rev-vdW-DF2 predicts that ZrPt2Se6 (P-3m1, No. 164) has a lattice constant a of 3.760 Å, a cell length c of 16.37 Å, a density of 7.913 g cm⁻³, an average nearest-neighbor distance of 2.587 Å, a smallest first-neighbour distance of platinum of 2.527 Å and a maximum distance from Pt to its first-shell neighbors of 2.536 Å.

Experimentally, PtTe (R-3m) has a = 3.961, c = 19.815 Å (ZrCl-type rhombohedral, 200 K, hexagonal setting, single crystal x-ray diffraction). PBE+D3(BJ) gives PtTe (R-3m, No. 166) a lattice constant a of 3.969 Å, a cell length c of 19.63 Å, a density of 12.01 g cm⁻³, an average nearest-neighbor distance of 2.605 Å, a smallest first-neighbour distance of tellurium of 2.605 Å and a maximum distance from Te to its first-shell neighbors of 2.605 Å.

DFT (PBEsol) predicts that Ga3Ge2 (P4/mbm, No. 127) has an atomic volume of 19.0 Å³/atom.

PET-OMAD-S (machine-learned potential) gives Li2ClF (P4/mmm) (-1.5% uniaxial strain along [100]) a frequency of the lowest Γ-point optical mode (negative values denote imaginary frequencies) of -265.1 cm^-1.

DFT (PBE) gives NiMoP2 (P6_3/mmc, No. 194) (+1.2% uniaxial strain along [0001]) a strain averaged over the two transverse directions of -0.382 %.

DFT (PBEsol) predicts that rutile-type CaBr2 has a calculated lowest direct band-gap energy E_dir of 4.354 eV.

DFT (PBE) predicts that ordered Sn0.1Si0.4Ge0.5 (I-4m2, No. 119) has a c33 of 116.8 GPa, a c44 of 57.80 GPa, a polycrystalline Poisson's ratio ν (Hill average) of 0.206, an estimated Vickers hardness (empirical correlation) of 7.368 GPa, a longitudinal sound speed in the polycrystalline material of 5.589 km s⁻¹ and a polycrystalline transverse sound velocity of 3.400 km s⁻¹.

PET-MAD-S 1.6 (machine-learned potential) gives HfMo3N4 (P-3m1, No. 164) (+6.75% shear strain between [1-100] and [0001]) a strain energy of 35.43 meV per atom and a shear stress τ of 16.33 GPa.

WC gives LiYNCl (R3m, No. 160) a direction-averaged hole mass mh (harmonic mean) of 1.801 m₀.

optB88-vdW predicts that BaMg2P2 (P-3m1, No. 164) (+1.5% biaxial strain in the (0001) plane) has an average electron effective mass of 0.40 m₀.

RPBE predicts that L12 NbCo3 (at 7.5 GPa) has an electronic density of states near the Fermi level (within about 0.2 eV) of 1.046 states/eV per atom and an avg. Fermi velocity vF of 2.498 10⁵ m/s.

As measured, Au (Fm-3m) has a bulk modulus of 167 GPa (fcc, 298 K). optB88-vdW gives face-centered cubic Au a bulk modulus of 146 GPa.

PBE0@PBE gives Ge2N2O (Cmc2_1, No. 36) (+1% biaxial strain in the (001) plane) a calculated lowest direct band-gap energy E_dir of 4.980 eV.

DFT (LDA) gives ordered AlP0.5Sb0.5 (P3m1, No. 156) an atomic volume of 23.9 Å³/atom.

PET-OMAD-S (machine-learned potential) gives La3Mo2N3O4 (I-4m2, No. 119) a frequency of the lowest Γ-point optical mode (negative values denote imaginary frequencies) of -45.18 cm^-1.

PBE0@PBE gives a sheet of BiSbSe3 (+0.75% biaxial strain in its plane) a calculated bandgap energy of 1.67 eV.

mBJ predicts that AlB2N3 (Imm2, No. 44) has an average electron effective mass of 0.43 m₀.

DFT (PBE) gives InGaAlP3 (Cm) (+1.5% biaxial strain in the (100) plane, other dimensions held) an average electron effective mass of 0.11 m₀.

DFT (r2SCAN) gives TeMo3O12 (Pm, No. 6) (remark: doubtful) an electronic density of states near the Fermi level (within about 0.4 eV) of 0.071 states/eV per atom.

GFN1-xTB (tight binding) gives ordered GaP0.5As0.5 (F-43m, No. 216) a relative energy vs. P-4m2 ordering of 3.329 meV per atom.

DFT (PBEsol) predicts that Sr2ScTaO6 (Amm2, No. 38) (+5.4% shear strain between [001] and [100]) has a strain energy of 8.307 meV per atom and a shear stress τ of 3.771 GPa.

PET-OMat-S (machine-learned potential) gives HfMoN2 (P-3m1, No. 164) (-1.6% biaxial strain in the (10-10) plane) an atomic volume of 10.8 Å³/atom.

In experiments on Co2Al5 (P63/mmc), the volume is 13.67 Å³/atom (diffraction). PET-OMAD-S (machine-learned potential) predicts that Co2Al5 (C2/m, No. 12) has an atomic volume of 13.4 Å³/atom.

DFT (PBEsol) predicts that InGa2As2Sb (Imm2) (-1% biaxial strain in the (001) plane) has a strain energy of 1.472 meV per atom and a mean in-plane normal stress in the tension-positive convention of -0.908 GPa.